Calculated properties

We ran PET-OMat-S (machine-learned potential) on the (0001) surface plane of GaSr₃N₃ (P6₃/m, hexagonal) (5.4 Å thin film) and found that its specific surface energy is 0.5 J/m^2.
Measurements on Co (Fm-3m) find a mean surface energy of 2.282 J/m² (high temperature, near melting point). We ran MEAM (force field) on the (001) surface plane of beta-Co (12.1 Å thin film) and found that its specific surface energy is 2.1 J/m^2.
When the (010) surface plane of Cd₄BeSe₂Te₃ (Cm, monoclinic) (6.5 Å thin film) is calculated with HSE06@PBE, the IP is 6.0 eV.
We ran DFT (PBEsol) on Zr₅C₂N₃ (R-3m, rhombohedral) and found that its mean density of states in a window of roughly ±0.4 eV centred on EF is 0.261 states/eV per atom.
When ordered Ga₀.₅Al₀.₅As (Pmc2₁, orthorhombic) is calculated with MACE-MPA-0 (machine-learned potential), the average volume per atom is 24 Å³ per atom.
When KAlF4 (P4/mbm) is calculated with rSCAN, the calculated electronic band gap is 8.1 eV.
We ran optB88-vdW on Mg₂RbAsS (I-4m2, tetragonal) and found that its calculated electronic band gap is 0.9 eV.
When a (110) thin film of FeRu (~8 Å thick) is calculated with DFT (PBE), the a is 2.960 Å, the unit-cell edge length b is 4.186 Å, the average nearest-neighbor distance is 2.533 Å and the thickness d from the bottommost to the topmost atom is 6.579 Å.
We ran PET-OMAD-S+D3(BJ) (machine-learned potential) on the neutral Se vacancy (site 5 of 5) in Bi₆TeSe₅ (P3m1, trigonal) (supercell size: 36 atoms, reference: pure elements) and found that its defect formation energy is 1.5 eV.
We ran HSE06@PBE on a 2D sheet of Ge₂BiSb₃Te₈ (Cm, monoclinic) (1L) and found that its calculated smallest direct gap is 0.906 eV.
We ran DFT (PBEsol) on a (001) thin film of NbC (~11 Å thick) and found that its mean density of states in a window of roughly ±0.2 eV centred on EF is 0.374 states/eV per atom.
In experiments on GeSe (Pnma), the smallest direct gap is 1.52 eV (nanostructure, 4 layers, diffuse reflectance). When a 2D sheet of α-GeSe (3 ML) is calculated with HSE06@PBE, the calculated smallest direct gap is 1.559 eV.
When the (10-10) surface plane of ordered Ga₀.₅Al₀.₅ (R-3m, rhombohedral) (10.0 Å thin film) is calculated with DFT (PBE) (remark: doubtful), the mean density of states in a window of roughly ±0.2 eV centred on EF is 0.393 states/eV per atom.
When the (110) surface plane of ordered Zn₀.₅Cd₀.₅O (P4/mmm, tetragonal) (11.5 Å thin film) is calculated with PBEsol+D4, the specific surface energy is 0.7 J/m^2.
We ran r2SCAN meta-GGA on the (11-20) surface plane of HfSnGe₂ (R3m, rhombohedral) (17.4 Å thin film) (remark: doubtful: it includes the strain energy of another functional's geometry) and found that its specific surface energy is -0.5 J/m^2.
We ran PBE+D3(BJ) on a sheet of As2Se3 (C2/m) (2 layers) and found that its average nearest-neighbor distance is 2.529 Å, its thickness d from the bottommost to the topmost atom is 12.44 Å and its mean interlayer distance is 6.621 Å.